We ran PBEsol0 on monoclinic hafnium zirconium tin sulfide HfZrSn2S8 (P2/m) and found that its calculated Eg is 1.64 eV.
In the lab, BaCu2Se2 (Pnma) shows an optical gap of 1.8 eV (roughly, at room temperature, by optical transmission and diffuse reflectance, on a polycrystal). When orthorhombic barium copper selenide BaCu2Se2 (Pnma) is calculated with GGA-PBEsol, the calculated Eg is 0.54 eV.